According to DFT-PBE, Rb3NbO8 [I-42m] has an effective mass of electrons of 2.26 m_e.
At the GFN1-xTB (tight binding) level, rhombohedral In4GaAl2P7 [R3m] shows an elastic modulus C44 of 25.67 GPa, a VRH Poisson's ratio of 0.319, a HV (empirical estimate) of 4.297 GPa, a longitudinal sound speed in the polycrystalline material of 5.221 km s⁻¹, a transverse wave speed cT in a polycrystalline solid of 2.694 km s⁻¹ and a ΘD (elastic) of 310.5 K.
According to vdW-DF-C09, hexagonal ordered Hf0.5Zr0.5N [P-6m2] (ε_biax = +2.25% in the (10-10) plane) has a DOS near EF (about ±0.2 eV) of 0.287 states/eV per atom, an E_strained − E_unstrained of 20.50 meV/atom and a mean in-plane stress (negative in compression) of 11.83 GPa.
Experimentally, unstrained WO3 (P21/c) has an electron mass of 0.9 m_e (298 K, approximate value). According to DFT (LDA), WO3 [P4/nmm] (+0.75% biaxial strain in the (001) plane) (remark: doubtful) has an effective mass of electrons of 0.23 m_e.
According to MACE-MPA-0 (machine-learned potential), orthorhombic Ba3ZrNbSnO9 [Amm2] has a bulk modulus B0 of 120 GPa.
At the DFT-r2SCAN level, orthorhombic SnWO5 [Pmm2] shows an atomic volume of 14.0 A^3/atom.
At the MACE-MPA-0 (machine-learned potential) level, Cd4S3Se [Pmm2] (-0.8% biaxial strain in the (001) plane) shows an E_strained − E_unstrained of 0.381 meV/atom and a mean in-plane stress (negative in compression) of -0.282 GPa.
At the PBE+D3(BJ) level, trigonal AlB3N2P2 [P3m1] shows an atomic volume of 10.6 A^3/atom.
According to SevenNet-0+D3(BJ) (machine-learned potential), trigonal ordered MoS0.5Se1.5 [P3m1] (ε_biax = -0.75% in the (0001) plane) has an atomic volume of 19.2 A^3/atom.
Experimentally, unstrained Fe0.25Co0.25Ni0.25Pt0.25 (alloy, Fm-3m) has a saturation moment per atom of 1.456 μB (50 K, isothermal magnetization curve). At the DFT-PBEsol level, orthorhombic FeCoPtNi [Pmmm] (sheared by +3% between the [010] and [100] axes) shows a net magnetic moment μ of 1.39 μB per atom.
At the DFT-PBEsol level, tetragonal Sc2V2NiCu [P4/mmm] shows a cell parameter a of 2.947 angstrom, a cell length c of 10.35 angstrom, a calculated density of 5.803 g/cm3 and a mean nearest-neighbour (NN) spacing of 2.647 angstrom.
According to revPBE, cubic AuNi2Sn [Fm-3m] has a calculated bandgap of 0.00 eV.